Calculated properties

formula	symmetry	case	functional	result	expt.
ScCuS<sub>2</sub>	P3m1	(11-20) slab, 7.5 Å film	HSE06	calculated E<sub>gap</sub> 2.6 eV	bulk ScCuS2 (P3m1): band gap = 1.8 eV (optical absorption)
M'-YTaO4	P2/c	(010) surface, 16.6 Å film	HSE06@PBE	conduction band minimum below the vacuum level 2.8 eV	-
orthorhombic Mo<sub>2</sub>C	-	-	GGA-PBE	DOS within ~0.4 eV of E<sub>F</sub> 0.559 states/eV per atom	-
SnGeS3Se	C2/m	-	PET-OMAD-S (machine-learned potential)	Hill-averaged shear modulus G<sub>H</sub> 29.26 GPa; Young's modulus (Voigt–Reuss–Hill average) 71.78 GPa; maximum zone-centre vibrational frequency of the computational cell 325.9 cm⁻¹; ΔH<sub>mix</sub> relative to Sn<sub>2</sub>S<sub>3</sub>Se (R-3m) and Ge<sub>2</sub>S<sub>3</sub>Se (R-3m) 12.87 meV/atom; Hill-averaged Poisson ratio 0.227; longitudinal sound speed in the polycrystalline material 4.199 km/s	-
ordered In<sub>0.5</sub>Ga<sub>0.5</sub>Sb	P3m1	-	PBEsol+D3	B<sub>0</sub> 49 GPa	-
hexagonal NiSe	-	-	r²SCAN	DOS within ~0.4 eV of E<sub>F</sub> 0.676 states/eV per atom	-
H<sub>12</sub>CrN<sub>4</sub>Cl<sub>2</sub>I	C2/m	-	GGA-PBEsol	lattice constant a 9.132 Å; cell length b 7.988 Å; c-axis lattice parameter 7.713 Å	a = 9.877, b = 8.497, c = 6.047 Å (crystal structure refinement, on the paper's own axes)
Ga3P2As	P3m1	(11-20) surface, 7.7 Å film	GGA-PBE	conduction band minimum below the vacuum level 4.1 eV	-